| formula | space group | system | theory | remark | result | expt. |
|---|---|---|---|---|---|---|
| eitelite Na2Mg(CO3)2 | - | - | B3LYP | - | bulk modulus 67 GPa | bulk modulus = 68.6 GPa (single crystal, synchrotron single-crystal XRD in a diamond-anvil cell) |
| L21 Pd2MnSn | - | - | r2SCAN0 | - | energy of formation -0.74 eV per atom | - |
| chromium | Im-3m | - | PBE+D3 | - | isotropic shear modulus 138 GPa; isotropic Young's modulus 342 GPa; isotropic Poisson's ratio 0.241; elastic constant C11 487 GPa; elastic constant C12 86.5 GPa; elastic constant C13 86.5 GPa | shear modulus = 115 GPa (bcc, polycrystal), Young's modulus = 279 GPa (300 K, bulk), Poisson's ratio = 0.21 (293 K), C11 = 346 GPa (single crystal), C12 = 66 GPa (single crystal) |
| manganese sulfate | Cmcm | - | PBE0 | in its own antiferromagnetic order | net moment 0.00 μB per atom | - |
| hcp yttrium | - | - | MS2 | - | lattice constant a 3.639 Å; lattice constant c 5.808 Å | a = 3.65, c = 5.73 Å (hexagonal) |
| AlB2-type tantalum diboride | P6/mmm | - | revPBE+D3 | - | lattice constant a 3.066 Å; lattice constant c 3.273 Å | a = 3.088, c = 3.226 Å (hexagonal) |
| pentaniobium trisilicide | I4/mcm | - | RPBE | - | energy of formation -0.67 eV per atom | formation enthalpy = -516 kJ/mol (give or take 0.025, at 298 K) |
| In(OH)3 | R-3 | on the r2SCAN structure | HSE06 with spin-orbit coupling | - | theoretical least direct gap 4.75 eV | In(OH)3 (Im-3): band gap = 5.15 eV |
| nickel orthoborate kotoite | - | - | r2SCAN+rVV10 | - | energy of formation -1.85 eV per atom | - |
| Cr3B4 | Immm | - | optB86b-vdW | - | volume 7.9 Å³ per atom | volume = 8.20 Å³/atom (diffraction) |
| cesium sulfate | Pnma | - | HSEsol | - | theoretical band gap 7.07 eV | - |
| CZTS | I-4 | - | B3LYP | - | theoretical least direct gap 1.53 eV | - |